Simulation summary

r²SCAN+rVV10 gives Au$_3$Se$_2$Tl in P2$_1$/m a calculated minimum direct band gap of 1.21 eV. hybrid DFT (HSE06) gives RbSbSe$_2$ in P$\bar{1}$ a calculated minimum direct band gap of 2.28 eV. DFT (r2SCAN) gives Cs2Ta(O2)F5 in P1 a calculated minimum direct band gap of 4.19 eV. HSEsol gives CsPbBr3 in R-3 a calculated minimum direct band gap of 4.27 eV, a calculated density of 4.46 g/cm3 and a decomposition energy ΔE$_d$ (compound minus competing phases) of 29 meV/atom. When CsPbBr3 (orthorhombic, Pnma) is measured, the density is 4.86 g/cm³. hybrid DFT (HSE06) gives AsHSi in R$\bar{3}$ a calculated minimum direct band gap of 3.08 eV. hybrid DFT (HSE06) predicts that BiO$_3$Rh in Pnma has a calculated minimum direct band gap of 1.99 eV and a calculated fundamental gap including spin–orbit effects of 1.67 eV. Experiment gives BiO3Rh (Pnma) a band gap of 1.3 eV (powder, diffuse reflectance). r²SCAN+rVV10 predicts that Bi$_2$MnTe$_4$ in R$\bar{3}$m has a calculated minimum direct band gap of 1.04 eV. Measurements on it find a band gap of 0.17 eV (single crystal, 30 K, infrared interband onset). DFT (r2SCAN) gives BaEu$_2$O$_5$Zn in Immm a calculated minimum direct band gap of 0.10 eV. r²SCAN+D4 gives CCl$_2$NP in Pnma a calculated minimum direct band gap of 3.79 eV. hybrid DFT (HSE06) predicts that I$_2$Pt$_2$Te in I$\bar{4}$m2 has a calculated minimum direct band gap of 1.99 eV. hybrid DFT (HSE06) predicts that AuCsF$_3$ in I4/mmm has a calculated minimum direct band gap of 1.80 eV. hybrid DFT (HSE06) predicts that Ag2TeS3 in Cmc21 has a calculated minimum direct band gap of 2.20 eV. hybrid DFT (HSE06) gives CoFeO$_5$P in C2/c a calculated minimum direct band gap of 2.78 eV and a calculated density of 4.25 g/cm3. hybrid DFT (HSE06) predicts that SeSn in Cmc2$_1$ has a calculated minimum direct band gap of 0.75 eV. Measurements on SeSn (orthorhombic layered, Pnma) find a smallest direct gap of 1.06 eV (single crystal, 300 K, spectroscopic ellipsometry). r²SCAN+rVV10 gives CrF$_3$Na$_4$O$_2$ in P2$_1$/m a calculated minimum direct band gap of 2.68 eV. hybrid DFT (HSE06) predicts that BaFeOSI in C2/m has a calculated minimum direct band gap of 3.07 eV. DFT (r2SCAN) predicts that LiLuO$_2$ in Pca2$_1$ has a calculated minimum direct band gap of 5.24 eV. r²SCAN+rVV10 predicts that Cl$_2$Cs$_2$I$_4$Th in I4/mmm has a calculated minimum direct band gap of 3.50 eV. hybrid DFT (HSE06) gives Cl$_3$CsIn in Fm$\bar{3}$m a calculated minimum direct band gap of 2.67 eV. Experimentally, Cl3CsIn (charge-ordered distorted double perovskite, I4/m) has an optical gap of 3.0 eV (300 K, optical absorbance). r²SCAN+U predicts that Cs$_2$F$_6$MnPb in Fm$\bar{3}$m has a calculated minimum direct band gap of 4.14 eV. r²SCAN+U predicts that Li$_3$Ni$_2$O$_6$Ru in C2 has a calculated minimum direct band gap of 1.24 eV. DFT (r2SCAN) predicts that NaPdZr2F11 in C2/m has a calculated minimum direct band gap of 2.63 eV. r²SCAN+U gives BaFeO$_4$Si in P2$_1$ a calculated minimum direct band gap of 2.20 eV. HSEsol gives ordered Mg$_{0.5}$Zn$_{0.5}$Be$_2$N$_2$ in R3m a calculated minimum direct band gap of 3.90 eV, a calculated density of 3.72 g/cm3 and a decomposition energy ΔE$_d$ (compound minus competing phases) of 105 meV/atom. r²SCAN+rVV10 predicts that scheelite-type AgTcO4 in I41/a has a calculated minimum direct band gap of 1.75 eV. hybrid DFT (HSE06) gives F$_2$GaHO in C2/c a calculated minimum direct band gap of 5.93 eV. r²SCAN+rVV10 gives AgCl$_6$Cs$_2$Sb double perovskite in Fm$\bar{3}$m a calculated minimum direct band gap of 2.65 eV. hybrid DFT (HSE06) predicts that Cu7B6S6 in R-3 has a calculated minimum direct band gap of 1.59 eV and a calculated density of 4.19 g/cm3. hybrid DFT (HSE06) gives As$_2$CdRa$_2$ in Cmc2$_1$ a calculated minimum direct band gap of 0.73 eV. r²SCANh predicts that Cr$_2$F$_9$ in P1 has a calculated minimum direct band gap of 0.57 eV and a calculated density of 3.31 g/cm3. hybrid DFT (HSE06) predicts that Br$_2$HLu in Immm has a calculated minimum direct band gap of 4.46 eV. hybrid DFT (HSE06) gives In$_{11}$P$_{25}$Sn$_7$Zn$_7$ in P1 a calculated minimum direct band gap of 1.48 eV.